Simulation summary

Formula; Symmetry; System; Theory; Remark; Result; experimental value
C1 Hf1 N4 Ti4; R3m, No. 160; ε_biax = -2.25% in the (0001) plane; GFN1-xTB (tight binding); -; volume 9.3 Å³ per atom; -
CaIrO3; Cmcm; at 16 GPa; DFT (PBEsol); doubtful; magnetic moment 0.07 μB per atom; CaIrO3 (Cmcm) at ambient pressure: saturation moment per atom = 0.008 μB (polycrystal, 5 K, SQUID magnetometry)
L12 LaSn3; Pm-3m, No. 221; -; AM05; doubtful; average Fermi velocity 6.358 10⁵ m/s; -
InGaAl2Sb4; R3m; -; PBE+D3; -; formation enthalpy -0.13 eV atom⁻¹; -